Benchmark for K2Na2P4O12·2H2O (P-1)

Volume. Measurements give 12.99 Å³/atom (diffraction). Calculations give 12.83 Å³/atom with r²SCAN.